Compound, Space group, System, Method, Remark, Result, experimental value
tungsten vanadium carbide WVC2, P-3m1, -, DFT-r2SCAN, -, C13 263.1 GPa; C33 670.2 GPa; C44 252.9 GPa; direction-averaged ω_p 5.016 eV; in-plane Drude plasma frequency 5.044 eV; Drude plasma frequency for light polarized along c 4.959 eV, -
Ge3Si, P3m1, "-4.5% biaxial strain in the (0001) plane, other dimensions held", GFN1-xTB (tight binding), -, E(ε) − E(0) 61.45 meV/atom; half-trace of the in-plane stress tensor (compression negative) -10.22 GPa, -
zinc-blende BP, -, at 6 GPa, PBE+D4, -, hole effective mass (harmonic mean over directions) 0.284 mₑ, -
fluorite-type PtGa2, Fm-3m, -, DFT-r2SCAN, -, atomic volume 17.4 Å³/atom, volume = 17.21 Å³/atom (diffraction)
SiC, P3m1, -, mBJ, -, m_e* 0.39 mₑ, "SiC (α, wurtzite, P63mc): electron mass = 0.6 m_e"
aluminum arsenide AlAs, -, "under uniaxial strain of +4.5% in the [001] direction, other dimensions fixed", LAK, -, calculated minimum direct band gap 2.369 eV, unstrained AlAs (F-43m): smallest direct gap = 3.13 eV (Gamma-Gamma)
lithium beryllium arsenide LiBeAs, P4/nmm, -, PBE0@PBE, -, calculated minimum direct band gap 2.608 eV, -
Zn2SSe, P-4m2, "(001) biaxial strain, ε = -3%", DFT (LDA), -, atomic volume 19.6 Å³/atom, -
cadmium telluride CdTe, -, -, Stillinger-Weber (force field), -, G_Hill 15.33 GPa; Hill-averaged Young's modulus 38.89 GPa; C11 44.46 GPa; C12 19.80 GPa; C44 17.73 GPa; VRH Poisson's ratio 0.269, "shear modulus = 14.2 GPa, Young's modulus = 38.1 GPa (literature aggregate value), C11 = 53 GPa (zincblende), C12 = 36.8 GPa (298 K), C44 = 20 GPa (single crystal), Poisson's ratio = 0.41 (zincblende)"
MgGeN2, P3m1, -, DFT-r2SCAN, -, lattice parameter a 3.209 angstrom; lattice constant c 5.352 angstrom; volumetric mass density 4.348 g cm⁻³; average nearest-neighbour interatomic distance 1.873 angstrom, "MgGeN2 (Pna21): density = 4.41 g/cm³ (X-ray density, X-ray powder diffraction)"
B3 ZnO, -, -, PET-OMAD-S (machine-learned potential), without LO-TO splitting, highest-frequency Γ mode without LO–TO splitting 380 1/cm, "ZnO (P63mc): highest zone-centre phonon = 552 cm⁻¹ (the silent B1 mode, at 10 K, by inelastic neutron scattering, on a single crystal)"
B3AlN4, P3m1, -, r2SCANh, -, calculated band gap 4.87 eV, -